First-principles data

Ti2TaSi3 [Cmmm] by PBEsol => density of states within about 0.2 eV of the Fermi level 0.647 states/eV per atom
V2C [P-3m1] by HSEsol => density of states within about 0.2 eV of the Fermi level 0.301 states/eV per atom
Zr6SiAs2 [P-62m] by HSE06 => density of states within about 0.2 eV of the Fermi level 0.243 states/eV per atom
ordered In0.75Ga0.25As [I4/mmm], pressurized to 2 GPa by PBEsol => density of states within about 0.2 eV of the Fermi level 0.526 states/eV per atom
Zr3Mo3Ge2Si [P-62m], lattice fixed to that of Zr3Ru3Ge2Si by HSE06 => density of states within about 0.2 eV of the Fermi level 0.795 states/eV per atom
MnTe2 [R-3m] by LDA (VWN) => density of states within about 0.2 eV of the Fermi level 0.722 states/eV per atom, spin polarisation near the Fermi level 0.35 %, largest spin moment on one atom 3.172 μB [lab value: MnTe2 (cubic, Pa-3): ordered moment 5 μB (for Mn, 4.2 K)]
Ta3NbN5 [Cm] by PBEsol => density of states within about 0.2 eV of the Fermi level 0.181 states/eV per atom
WRu4NiAl2 [R-3m], (10-10) biaxial strain, ε = +2.4% by LDA => density of states within about 0.2 eV of the Fermi level 0.737 states/eV per atom
Ag7Cu [R-3m], (0001) biaxial strain, ε = -2% by N12 => density of states within about 0.2 eV of the Fermi level 0.262 states/eV per atom
Ti3Cu4 [I4/mmm], uniaxial strain ∥ [110]: +1.5% by PBEsol => density of states within about 0.2 eV of the Fermi level 0.558 states/eV per atom, spin polarisation near the Fermi level 4.33 %, largest spin moment on one atom 0.212 μB, energy relative to the unstrained cell 1.829 meV/atom, uniaxial stress, positive in tension 3.425 GPa [lab value: unstrained Ti3Cu4 (I4/mmm): ordered moment 0.17 μB (single crystal, for Ti, 5 K, single-crystal neutron diffraction)]
Fe7Ni2 [P-31m] by LDA => density of states within about 0.2 eV of the Fermi level 1.248 states/eV per atom, spin polarisation near the Fermi level -32.14 %, largest spin moment on one atom 2.453 μB
anti-CdCl2-type Y2C, +1.12% [11-20]/[0001] shear strain by mBEEF => density of states within about 0.2 eV of the Fermi level 0.697 states/eV per atom, mean Fermi velocity 2.129 10⁵ m/s
Ta2PdSi2 [P4/mbm] by r2SCAN => density of states within about 0.2 eV of the Fermi level 0.487 states/eV per atom
Ta4Fe3 [P6/mmm] by v2-sregTM => density of states within about 0.2 eV of the Fermi level 0.736 states/eV per atom, spin polarisation near the Fermi level 7.98 %, largest spin moment on one atom 1.646 μB
Zr3CrSe6 [R-3] by PBEsol => density of states within about 0.2 eV of the Fermi level 0.472 states/eV per atom, spin polarisation near the Fermi level 11.77 %, largest spin moment on one atom 2.681 μB
U2Nb [I4/mmm] by optPBE-vdW => density of states within about 0.2 eV of the Fermi level 2.444 states/eV per atom, mean Fermi velocity 1.943 10⁵ m/s
MgHgPbSnTe4 [P2/m] by AM05 => density of states within about 0.2 eV of the Fermi level 0.196 states/eV per atom
WZrSiGe3 [C2] by PBEsol => density of states within about 0.2 eV of the Fermi level 0.391 states/eV per atom
Ti2AlC MAX phase, uniaxial strain ∥ [0001]: +2% by HSE06 => density of states within about 0.2 eV of the Fermi level 0.240 states/eV per atom, energy relative to the unstrained cell 4.988 meV/atom, uniaxial stress, positive in tension 5.620 GPa
La6Co2Pd [P-31m] by HISS => density of states within about 0.2 eV of the Fermi level 0.713 states/eV per atom
MnAu2Ga [Fm-3m], on the lattice of MnRh2Ga by LDA+SOC => density of states within about 0.2 eV of the Fermi level 0.384 states/eV per atom, largest spin moment on one atom 3.243 μB, largest orbital moment on one atom, in size 0.017 μB
YCuSi [P4/nmm], pressurized to 1.5 GPa by LDA (VWN) => density of states within about 0.2 eV of the Fermi level 0.388 states/eV per atom
LaZn2GaAl [Imm2], (001) biaxial strain, ε = -0.5% by v2-sregTM => density of states within about 0.2 eV of the Fermi level 0.285 states/eV per atom
ZrW2NbC4 [C2/m], (001) biaxial strain, ε = +1.6% by mBEEF => density of states within about 0.2 eV of the Fermi level 0.270 states/eV per atom
BaCaSnBiO6 [F-43m], lattice fixed to that of BaSrSnBiO6 by r2SCAN-L => density of states within about 0.2 eV of the Fermi level 0.115 states/eV per atom
SnC [P3m1] by TPSS => density of states within about 0.2 eV of the Fermi level 0.218 states/eV per atom
TiAu5As [P4/mmm] by r2SCAN => density of states within about 0.2 eV of the Fermi level 0.533 states/eV per atom, spin polarisation near the Fermi level 2.58 %, largest spin moment on one atom 0.811 μB
V3WCN2 [Imm2], lattice fixed to that of Nb3WCN2 by BEEF-vdW => density of states within about 0.2 eV of the Fermi level 0.792 states/eV per atom
Sc5RhAu4 [P4/mmm] by LAK => density of states within about 0.2 eV of the Fermi level 0.584 states/eV per atom
ordered Ta0.5Nb0.5C [P-6m2] by PBEsol => density of states within about 0.2 eV of the Fermi level 0.405 states/eV per atom, shear modulus (Hill average) 153.2 GPa, Young's modulus (Hill average) 397.7 GPa, elastic constant C11 598.1 GPa, elastic constant C12 192.5 GPa, elastic constant C13 187.9 GPa
Sc4PTe4 [I4/m] by r2SCAN => density of states within about 0.2 eV of the Fermi level 0.452 states/eV per atom
YAuCu4 [F-43m] by PBEsol+U => density of states within about 0.2 eV of the Fermi level 0.549 states/eV per atom